DFT results

Within DFT-PBE, yttrium monoaluminate in R-3c (+3% equibiaxial strain in (0001), other strain components zero) is found to have a minimum optical phonon frequency ω_min at the Γ point (imaginary modes negative) of -29.37 1/cm, a direction-averaged optical dielectric constant of 4.274, a directionally averaged long-wavelength refractive index of 2.067 and a Δn (n_e − n_o) of -0.060. As measured, unstrained YAlO3 (Pnma) has a refractive index of 1.95 and a size of the birefringence of 0.017 (single crystal, at 589 nm). As measured, unstrained YAlO3 (orthorhombic distorted perovskite (Pbnm), Pnma) has an electronic permittivity of 3.625 (single crystal, along b, 300 K, spectroscopic ellipsometry).